When KH2P (No. 11) is calculated with PBE, the average high-frequency dielectric constant is 3.180 and the mean long-wavelength refractive index is 1.783. When an atomically thin sheet of SnGeCr2Te6 is calculated with PBEsol, the ΔHf is -0.08 eV/atom. We ran PBE on the (110) bcc Fe surface (No. 229) (5.9 Å thin film) (remark: doubtful: it includes the strain energy of another functional's geometry) and found that its surface formation energy is 2.53 J m⁻². As measured, Fe (Im-3m) has a mean surface energy of 1.95 J/m². We ran PBEsol on the (11-20) In2CS surface (No. 156) (7.6 Å thin film) and found that its avg. NN distance rNN is 2.232 Å, its film thickness (nucleus to nucleus) is 6.039 Å and its smallest interatomic separation is 2.090 Å. When PbBaS2 (No. 166) is calculated with PBE (remark: doubtful), the mh* (harmonic average over directions) is 0.367 m0. We ran PBE on an atomically thin sheet of La2O2Bi2Se3S and found that its avg. NN distance rNN is 2.586 Å, its distance between the outermost atomic planes is 11.85 Å, its length of lattice vector a is 4.115 Å, its mean S NN distance is 2.514 Å and its mean Se NN distance is 2.865 Å. When PbSnS2 (Pmm2) is calculated with LDA, the calculated band-gap energy is 0.00 eV. In the lab, PbSnS2 (Pnma) shows an optical gap of 1.05 eV. We ran PBE on the (110) Li3PS2Se2 surface (No. 42) (8.7 Å thin film) and found that its electron affinity is 3.61 eV. When NbTiO4 (No. 51) is calculated with r2SCAN, the length of lattice vector a is 3.892 Å, the lattice constant b is 6.148 Å and the c-axis lattice parameter is 9.104 Å. We ran PBEsol on Pb3Si2GeC6 (No. 157) and found that its mh* (harmonic average over directions) is 0.280 m0 and its PbSiC2–PbGeC2 mixing energy (P3m1 endmembers as reference) is -5.123 meV atom⁻¹. We ran r2SCAN on the (100) Rh2ThSi2 surface (No. 139) (8.1 Å thin film) and found that its workfunction is 4.08 eV. When 2H-SnS2 (No. 164) is calculated with LDA, the me* is 0.37 m0. We ran SevenNet-0+D3(BJ) (machine-learned potential) on NbKO3 (No. 148) and found that its V/N is 15.4 Å^3/atom. When NbKO3 (P4mm) is measured, the volume is 12.98 Å³/atom (diffraction). When the (101) tetragonal Ni2BaAs2 surface (No. 139) (7.7 Å thin film) is calculated with PBE, the workfunction is 4.00 eV. When the (100) ordered W0.5Mo0.5O2 surface (No. 65) (7.0 Å thin film) is calculated with PBEsol, the surface formation energy is 1.55 J m⁻². We ran r2SCAN on the (11-20) surface of InAlN2 (P3m1) (5.0 Å film) and found that its calculated band-gap energy is 0.97 eV. In the lab, Al0.5In0.5N (alloy, wurtzite, P63mc) shows an optical gap of 2.56 eV (film, sputtered on sapphire, degenerate n-type 10^20-10^21 cm-3, Burstein-Moss shifted). When NbWMo (Fmm2) is calculated with r2SCAN, the length of lattice vector a is 3.195 Å, the lattice constant b is 4.541 Å, the c-axis lattice parameter is 13.58 Å, the ρ_calc is 12.56 g/cm3, the avg. NN distance rNN is 2.730 Å and the smallest interatomic separation is 2.707 Å. We ran PBEsol on AlIn2P2Sb (No. 156) and found that its length of lattice vector a is 4.213 Å and its c-axis lattice parameter is 20.70 Å. When the (100) surface of β-Ga2O3 (C2/m) (12.1 Å film) is calculated with MACE-MPA-0 (machine-learned potential), the surface formation energy is 0.44 J m⁻². When the (100) RuTiO4 surface (No. 65) (9.7 Å thin film) is calculated with WC, the workfunction is 5.79 eV. When the Ni_Al defect in CuPt-ordered Ga0.5Al0.5As (1-in-7 replacement) is calculated with HSE06, the calculated max. energy gap near EF is 0.688 eV, the calculated E_gap (HOMO-LUMO) is 0.497 eV and the largest local magnetic moment (spin contribution) is 1.365 Bohr magnetons. When B3 AlSb is calculated with PET-MAD-S 1.6 (machine-learned potential), the V/N is 29.6 Å^3/atom. As measured, AlSb (F-43m) has a volume of 28.86 Å³/atom (diffraction). When FeB-type HfSi (No. 62) is calculated with PBEsol, the length of lattice vector a is 6.826 Å, the lattice constant b is 3.759 Å, the c-axis lattice parameter is 5.201 Å, the ρ_calc is 10.28 g/cm3, the avg. NN distance rNN is 2.568 Å and the smallest interatomic separation is 2.450 Å. In experiments on it, a = 6.889, b = 3.772, c = 5.223 Å (diffraction, on the paper's own axes) and the density is 10.27 g/cm³ (FeB type). We ran SevenNet-0 (machine-learned potential) on MgCaTe4 (No. 14) and found that its V/N is 32.8 Å^3/atom.